Measurements on Sr2TiO4 (I4/mmm) find a band gap of 3.52 eV (powder, 295 K, diffuse reflectance). Within G0W0 with the Bethe-Salpeter equation (from r2SCAN), Ruddlesden-Popper Sr2TiO4 (#139) (remark: estimated for the indirect exciton, with the direct one at 3.90 eV) is found to have a calculated optical gap by G0W0 and the Bethe-Salpeter equation of 3.61 eV. Experiment gives CaMg2N2 (P-3m1) a band gap of 3.2 eV (trigonal P-3m1, powder, 300 K, diffuse reflectance). Within G0W0 with the Wannier-Mott model (from r2SCAN), CaMg2N2 (#164) (remark: with the binding by the Wannier-Mott model) is found to have a calculated optical gap by G0W0 and the Bethe-Salpeter equation of 3.68 eV and an energy of the lowest direct exciton by G0W0 and the Bethe-Salpeter equation of 3.68 eV. Sr6Y2Al4O15 (#5) was studied in G0W0 with the Bethe-Salpeter equation (from r2SCAN) (remark: estimated for the indirect exciton, with the direct one at 6.17 eV), where its calculated optical gap by G0W0 and the Bethe-Salpeter equation equals 6.00 eV. TlZnAsO4 (#4) was studied in G0W0 with the Bethe-Salpeter equation (from r2SCAN) (remark: estimated for the indirect exciton, with the direct one at 5.20 eV), where its calculated optical gap by G0W0 and the Bethe-Salpeter equation equals 5.06 eV. In experiments on Li2O2 (P63/mmc), the optical gap is 3.0 eV (powder, 295 K, UV/Vis diffuse reflectance). hexagonal Li2O2 was studied in G0W0 with the Bethe-Salpeter equation (from r2SCAN), where its calculated optical gap by G0W0 and the Bethe-Salpeter equation equals 4.35 eV, its energy of the lowest direct exciton by G0W0 and the Bethe-Salpeter equation equals 4.35 eV and its calculated binding energy of the exciton that the optical gap counts equals 1.98 eV. Within G0W0 with the Wannier-Mott model (from r2SCAN), Tl2TiO3 (#62) (remark: with the binding by the Wannier-Mott model) is found to have a calculated optical gap by G0W0 and the Bethe-Salpeter equation of 3.09 eV and an energy of the lowest direct exciton by G0W0 and the Bethe-Salpeter equation of 3.09 eV. Within G0W0 with the Bethe-Salpeter equation (from r2SCAN), Sr2AuTaO6 (#11) is found to have a calculated optical gap by G0W0 and the Bethe-Salpeter equation of 1.89 eV, an energy of the lowest direct exciton by G0W0 and the Bethe-Salpeter equation of 1.89 eV and a calculated binding energy of the exciton that the optical gap counts of 0.78 eV. In experiments on Li2ZnSnS4 (Pc), the band gap is 2.87 eV (powder, diffuse reflectance). Within G0W0 with the Bethe-Salpeter equation (from r2SCAN), Li2ZnSnS4 (Pc) is found to have a calculated optical gap by G0W0 and the Bethe-Salpeter equation of 3.71 eV, an energy of the lowest direct exciton by G0W0 and the Bethe-Salpeter equation of 3.71 eV and a calculated binding energy of the exciton that the optical gap counts of 0.26 eV. Within G0W0 with the Bethe-Salpeter equation (from r2SCAN), Ba3Sc2O6 (#139) is found to have a calculated optical gap by G0W0 and the Bethe-Salpeter equation of 3.25 eV, an energy of the lowest direct exciton by G0W0 and the Bethe-Salpeter equation of 3.25 eV and a calculated binding energy of the exciton that the optical gap counts of 0.55 eV. Within G0W0 with the Wannier-Mott model (from r2SCAN), GaAlSb2 (#115) (remark: estimated for the indirect exciton, with the direct one at 1.37 eV, and with the binding by the Wannier-Mott model) is found to have a calculated optical gap by G0W0 and the Bethe-Salpeter equation of 1.23 eV. Within G0W0 with the Bethe-Salpeter equation (from r2SCAN), Bi2Al4O9 (Pbam) is found to have a calculated optical gap by G0W0 and the Bethe-Salpeter equation of 4.40 eV, an energy of the lowest direct exciton by G0W0 and the Bethe-Salpeter equation of 4.40 eV and a binding energy of the lowest singlet exciton on G0W0's levels of 0.409 eV.